First-principles data

Crystal & Space group & System & Theory & Calculated minimum direct band gap [eV] & observed \\
\hline
SnBiSbSe4 & - & sheet & HSE06@PBE & 1.016 & - \\
Sn$_{3}$PO$_{4}$F$_{3}$ & R3 & - & DFT (PBE) & 3.942 & band gap 4.31 eV (powder, 295 K, diffuse reflectance) \\